Ag7Nb(SO4)6 in R-3 was studied in r2SCAN, where its hydrostatic pressure coefficient of the energy gap equals -78.0 meV/GPa, its calculated derivative of the band gap with respect to ln V equals 3.62 eV, its calculated volume deformation potential of the minimum direct band gap equals 3.65 eV and its bulk modulus (K) equals 46.4 GPa. Ti4CoCu in P4/mmm was studied in r2SCAN, where its mean ε2 over 800–2500 nm (interband only, no Drude term) equals 41. Within HSE06, trigonal NiSbAsO6 in P-31c, trigonal is found to have a calculated band gap of 3.99 eV. Mg4Ir7P6 in Im-3m was studied in r2SCAN, where its volume equals 14.4 Å3/atom. Within r2SCAN, orthorhombic NbMoCo in Fddd, orthorhombic is found to have a Nb 4d orbital occupancy per atom of 4.3, a barycentre of the filled part of the Nb 4d band referenced to the Fermi energy of -2.39 eV, a Mo 4d orbital occupancy per atom of 5.2, a barycentre of the filled part of the Mo 4d band referenced to the Fermi energy of -2.41 eV, a Co 3d orbital occupancy per atom of 7.8 and a barycentre of the filled part of the Co 3d band referenced to the Fermi energy of -2.31 eV. tetragonal Sr2Al7Sn in P-4m2, tetragonal was studied in r2SCAN, where its volume-normalised absorption cross-section of a small spherical particle in water over 400–700 nm equals 9.1 μm²/μm³ and its volume-normalised absorption cross-section of a small spherical particle in water over 700–1350 nm equals 4.0 μm²/μm³. Within r2SCAN, orthorhombic CuTaS3 in Pnma, orthorhombic is found to have a r²SCAN bandgap excluding SOC of 0.62 eV. In experiments on it, the optical gap is 1.0 eV (roughly, at an unstated temperature, by diffuse reflectance, on a powder). Within r2SCAN, tetragonal Ba2CuAu3As4 in P-4m2, tetragonal is found to have a ΔHf of -0.60 eV atom⁻¹.